Relaxed structures from a DFT study of BAs (F-43m) with Sn on 6.25% of the B sites (2.3×10²¹ cm⁻³); periodic array of neutral dopants, at the undoped r2SCAN lattice

They can include metastable forms, forms that only their symmetry keeps from distorting, and reference structures, such as a clean host or a free molecule. Many lattices were held, and may come from another functional.

A doped cell (SnB15As16), relaxed in r2SCAN on the undoped crystal's lattice:
{"group": "I-43m", "cell": {"a": 9.569}, "sites": [["As", "8c", 0.147, 0.147, 0.147], ["As", "24g", 0.1219, 0.1219, 0.6246], ["B", "6b", 0, 0, 0.5], ["B", "24g", 0.0001, 0.2557, 0.7443], ["Sn", "2a", 0, 0, 0]]}
